crystal  space group  case  functional  remark  result  observed
Y2Sc3In2N7  R3m  -  MACE-MPA-0 (machine-learned potential)  -  ΔHf -1.22 eV/atom  -
ZrAuIn  F-43m  -  DFT (PBEsol)  -  G_Hill 54.73 GPa; VRH-averaged elastic modulus E 142.6 GPa; C11 180.0 GPa; C12 91.19 GPa; C44 62.92 GPa  -
Na3AgCl3Br  #221  -  AM05  doubtful  mh* (harmonic average over directions) 0.804 m₀  -
ZnNiSb2  #164  -  DFT (PBEsol)  -  elastic Debye temperature θD 278.6 K  -
ZrNi2Si2  #139  uniaxial [001] strain of +0.75%  BLYP  -  density of states N(E) averaged over approximately EF ± 0.2 eV 0.606 states/eV per atom; energy relative to the unstrained structure 0.357 meV per atom; σ (uniaxial, tension positive) 1.152 GPa  -
Y2Au3Si  #166  -  DFT (LDA)  -  atomic volume 19.0 A^3/atom  -
Pb3SeTe2  #164  -  hybrid DFT (HSE06)  -  calculated Eg (direct) 0.950 eV  -
niobium disulphide (NbS2)  #194  -  HSE06+D3(BJ)  without LO-TO splitting  maximum zone-center phonon frequency (no LO-TO splitting) 448 cm-1  NbS2 (3-layer polytype, R3m): highest zone-centre phonon = 450 cm⁻¹ (Raman spectroscopy)
ordered Hg0.75Zn0.25S0.75Te0.25  #6  -  hybrid DFT (HSE06)  -  atomic volume 26.6 A^3/atom  -
ordered Sn0.25Ge0.75S0.5Se0.5  #160  -  DFT (r2SCAN)  doubtful: it relaxed to a cell whose proportions differ from the given one's by over 8%  ΔHf -0.23 eV/atom  -
V2SiSb3  #115  lattice parameters set to Ti2SiSb3 values  hybrid DFT (HSE06)  -  calculated energy gap 0.00 eV  -
B2AsSb  P-4m2  +1.5% shear strain between [100] and [001]  PET-OMat-S (machine-learned potential)  -  energy relative to the unstrained structure 1.328 meV per atom; τ 1.684 GPa  -
CsNaCdSnS4  #82  -  MS0  -  mh* (harmonic average over directions) 1.317 m₀  -
Sc4Mn5RuSn2  #12  -  DFT (PBEsol)  -  density of states N(E) averaged over approximately EF ± 0.4 eV 1.165 states/eV per atom; near-EF spin polarization -64.54 %; G_Hill 47.88 GPa; VRH-averaged elastic modulus E 127.4 GPa; highest phonon frequency at q = 0 for the cell used in the calculation 269.3 cm-1; highest spin magnetic moment among all atomic sites 2.175 μ_B  -
ZrMoN  #129  [110] axis strained by +1%, remaining dimensions unchanged  DFT (PBEsol)  -  bulk resistivity at room temperature 18.2 μΩ·cm  -
Sc2InBN4  #6  -  MS2  doubtful: it includes the strain energy of another functional's geometry  ΔHf -0.82 eV/atom  -
Hf3TaC  #221  -  DFT (PBEsol)  -  ΔHf -0.23 eV/atom  -
PbSe2  Fd-3m  -  rSCAN  -  density of states N(E) averaged over approximately EF ± 0.4 eV 0.681 states/eV per atom  -
MgB2C2  #58  -  DFT (r2SCAN)  -  atomic volume 9.2 A^3/atom  -
Ca2Sn3Al  #1  -  optB88-vdW  -  atomic volume 27.6 A^3/atom  -
FeSi-type RuGe  -  -  MVS  -  calculated Eg (direct) 0.295 eV  band gap = 0.15 eV (B20 cubic, ceramic, electrical resistivity)
ordered Sn0.25Si0.75  #115  -  hybrid DFT (HSE06)  -  calculated energy gap 0.77 eV  -
ZnCd4SSe4  Imm2  -  evGW@r2SCAN  -  calculated Eg (direct) 1.727 eV  -
Cs2GeF2Cl4  #139  under 2 GPa  DFT (r2SCAN)  -  lattice parameter along the a axis 6.709 Å; unit cell dimension c 10.09 Å; theoretical density 3.790 g/cc; mean nearest-neighbor separation 2.384 Å; d_min(F–first shell) 1.811 Å; longest F–X distance (X = first-shell neighbor) 1.811 Å  -